DFT results

According to HSE06, Na6CdCl8 (space group Fm-3m, #225) has a computed band gap of 5.58 eV.
At the HSE06 level, RaSr2MgSi2O8 (space group P-3m1) shows a computed band gap of 6.41 eV.
At the r²SCAN0 level, NaBa4Al2B8O18Br3 (space group P42nm, #102) shows a computed band gap of 6.00 eV.
According to HSE06, CuMnGaS3 (space group Cm, #8) has a computed band gap of 2.05 eV.
According to DD-RSH-CAM with spin-orbit coupling, calcium tellurite (CaTeO3) (space group P21, #4) has a computed band gap of 5.97 eV.
In the lab, MgO (Fm-3m) shows a band gap of 7.8 eV. At the HSE06 level, MgO (space group Fm-3m) shows a computed band gap of 6.61 eV.
At the DD-r²SCANH with spin-orbit coupling level, Li2Sr2Si5O13 (space group P-1) shows a computed band gap of 8.71 eV.
At the DD-RSH-CAM with spin-orbit coupling level, ZnAl2GeN4 (space group Pmn21, #31) shows a computed band gap of 5.12 eV.
According to G0W0 with spin-orbit coupling, LiTaO2 (space group P63/mmc) has a computed band gap of 2.62 eV.
According to HSE06, Ag2BeGeO4 (space group I-4) has a computed band gap of 2.19 eV.
According to r²SCAN, ordered Hf0.75Ti0.25N (space group R-3m, #166) has a computed band gap of 0.00 eV.
At the r²SCAN+rVV10 level, Y3Bi2Se (space group C2/m, #12) shows a computed band gap of 0.00 eV.